DFT results

We ran r2SCAN meta-GGA on In3Al2P3As2 in R3m and found that its lowest optical phonon at the zone centre (negative if imaginary) is 39.18 cm⁻¹, its mean lattice thermal conductivity at 300 K is 21.03 W/(m K), its lattice thermal conductivity across the c axis at 300 K is 25.77 W/(m K) and its mean lattice thermal conductivity at 300 K with a single isotope of each element is 21.07 W/(m K). We ran r2SCAN meta-GGA on monoclinic ZrO2 (ε_[010] = -3.6%, uniaxial) and found that its lowest optical phonon at the zone centre (negative if imaginary) is 98.87 cm⁻¹, its mean lattice thermal conductivity at 300 K is 10.69 W/(m K) and its mean lattice thermal conductivity at 300 K with a single isotope of each element is 10.79 W/(m K). In experiments on ZrO2 (monoclinic, P21/c), the thermal conductivity is 7.1 W/(m K) (ceramic, 298 K, undoped). We ran SCAN on Hf2C in P42/mnm and found that its volume is 16.0 Å³/atom. We ran GFN1-xTB (tight binding) on CGe2Si5 in P3m1 (remark: without LO-TO splitting) and found that its top optical phonon is 503 cm-1. We ran DFT-LDA on LaNiGa3 in I-4m2 and found that its energy of formation is -0.57 eV/atom. We ran DFT (PBEsol) on MgZnSeS in P1 and found that its volume is 21.9 Å³/atom. When 1T-HfS2 (under 8 GPa pressure) is calculated with PET-OMAD-S+D3(BJ) (machine-learned potential), the volume is 18.0 Å³/atom. We ran DFT (PBEsol) on Cs4SSe in P4/mmm (remark: without LO-TO splitting) and found that its top optical phonon is 152 cm-1. We ran HSE06 hybrid DFT on Nb3VAu4 in I4/mmm and found that its density of states within about 0.4 eV of the Fermi level is 0.573 states/eV per atom, its spin polarisation near the Fermi level is -13.29 %, its highest zone-centre vibration of the computed cell is 215.2 cm⁻¹ and its largest spin moment on one atom is 2.188 μB. We ran MACE-MPA-0 (machine-learned potential) on CoPt in Pmma and found that its volume is 13.5 Å³/atom. In experiments on CoPt (P4/mmm), the volume is 13.34 Å³/atom (diffraction). When PtRh2Cd in Cmmm is calculated with PET-MAD-S 1.6 (machine-learned potential), the bulk modulus is 199 GPa. When C49 HfGe2 (ε_[001] = -2%, uniaxial) is calculated with DFT (PBEsol), the density of states within about 0.2 eV of the Fermi level is 0.271 states/eV per atom, the energy relative to the unstrained cell is 3.785 meV/atom and the uniaxial stress, positive in tension is -3.518 GPa. We ran r2SCAN meta-GGA on InGa4PAs4 in R3m (at 1 GPa) (remark: without LO-TO splitting) and found that its top optical phonon is 367 cm-1. When SrAgO2 in P4/mmm (under uniaxial strain of +1.6% in the [001] direction, other dimensions fixed) is calculated with HSE06 hybrid DFT (remark: without LO-TO splitting), the top optical phonon is 557 cm-1. We ran Vashishta (force field) on ZB InP (-1% biaxial strain parallel to (110)) and found that its volume is 25.0 Å³/atom. Measurements on unstrained InP (F-43m) find a volume of 25.27 Å³/atom (diffraction). When Ra2LaSbO6 in R-3 is calculated with PET-MAD-S 1.6 (machine-learned potential), the bulk modulus is 120 GPa.